Computed values

tetragonal CrCoFe6 [I4/mmm, tetragonal]
functional: LDA
remark: doubtful
magnetocrystalline anisotropy energy per unit volume (positive values favor an easy axis): -0.044 MJ/m³
atomic orbital magnetic moment (most magnetic element): 0.041 Bohr magnetons
isotropic Poisson ratio (VRH): 0.321
aggregate compressional wave velocity V_P: 6.616 km s⁻¹
transverse sound velocity v_t of the polycrystalline aggregate: 3.398 km s⁻¹
θ_D from the mean sound velocity: 517.9 K

tetragonal Al4CN2O [I-42m, tetragonal]
functional: PBEsol
theoretical bandgap energy: 1.85 eV

monoclinic Cs6RbKHg4P4 [Cm, monoclinic]
functional: LDA
electron effective mass: 0.82 m_e

tetragonal FeIr4In3 [P4/mmm, tetragonal], +1.2% biaxial strain in the (001) plane
functional: LDA
remark: doubtful
E_MCA (positive: easy axis, negative: easy plane): 0.487 meV atom⁻¹
magnetocrystalline anisotropy energy per unit volume (positive values favor an easy axis): 5.049 MJ/m³

Pb2Cd3SnS6 [P3m1]
functional: TM
volume: 22.6 Å³/atom

rhombohedral Sc2NiGaO6 [R3, rhombohedral], on the lattice of Sc2NiAlO6
functional: HSE12s
theoretical bandgap energy: 0.00 eV

FeMoO4 [Cmcm]
functional: PBEsol
magnetization M: 0.67 Bohr magnetons per atom

rhombohedral Fe5Co2Pt [R3m, rhombohedral]
functional: r2SCAN
magnetization M: 2.33 Bohr magnetons per atom

Co2Ag3Ru3 [Amm2]
functional: HSE06
density of states within about 0.2 eV of the Fermi energy: 0.418 states/eV per atom
DOS spin polarization near E_F: -22.78 %
largest single-site spin moment (m_max): 2.183 Bohr magnetons

orthorhombic manganese monoboride (MnB) [Cmcm, orthorhombic], +1.6% biaxial strain in the (010) plane
functional: PET-OMat-S (machine-learned potential)
volume: 8.5 Å³/atom
experiment: unstrained MnB (Pnma): volume 8.58 Å³/atom (diffraction)

monoclinic SiSSe [P21/c, monoclinic], -2% uniaxial strain along [001]
functional: rev-vdW-DF2
median of the optical transition energies: 5.927 eV
energy difference ΔE with respect to the unstrained lattice: 1.481 meV atom⁻¹
longitudinal stress in uniaxial tension (+) or compression (−): -0.872 GPa

monoclinic Ba2GaTe4 [P21/m, monoclinic]
functional: PBEsol
density of states within about 0.4 eV of the Fermi energy: 0.085 states/eV per atom

monoclinic NaMg2AlSeS3 [Cm, monoclinic], +2% biaxial strain in the (010) plane, other dimensions held
functional: GLLB-SC
electron effective mass: 0.31 m_e

trigonal Au4Ga3Bi3 [P3m1, trigonal]
functional: HSE06
volume: 23.5 Å³/atom

PbCO3 [R32]
functional: RS-DDH
theoretical bandgap energy: 5.27 eV
experiment: PbCO3 (Pnma): band gap 4.4 eV

monoclinic FePdSe4 [C2/m, monoclinic], spins 120° spiral
functional: rev-vdW-DF2
average nearest-neighbor distance ⟨d_NN⟩: 2.418 angstrom

triclinic Al3InP4S12Se4 [P1, triclinic]
functional: SevenNet-0+D3(BJ) (machine-learned potential)
lowest zone-centre optic mode frequency (negative when imaginary): 47.32 cm-1

tetragonal Pb2Zn3SeTe4 [I4mm, tetragonal]
functional: SG4
theoretical bandgap energy: 0.00 eV

monoclinic RbKS5 [Cm, monoclinic]
functional: r2SCAN
bulk modulus K: 8 GPa

gamma-lithium phosphate, +3% biaxial strain in the (010) plane
functional: r2SCAN
energy difference ΔE with respect to the unstrained lattice: 6.530 meV atom⁻¹
average in-plane normal stress (+ tensile, − compressive): 3.550 GPa

Hf4ZrTiS2Se10 [P1], +3% biaxial strain in the (001) plane, other dimensions held
functional: r2SCAN+D3(BJ)
theoretical bandgap energy: 0.68 eV

WMo2ReS8, sheet
functional: r2SCAN
E_vac − E_F: 4.22 eV

tetragonal Ti2Mn2Co2GaAl [P-4m2, tetragonal]
functional: PET-OMat-S (machine-learned potential)
remark: without LO-TO splitting
highest-frequency Γ mode without LO–TO splitting: 351 cm-1

trigonal Mg6SSe4Te [P3m1, trigonal]
functional: HSE06@PBE
theoretical minimum direct energy gap: 2.397 eV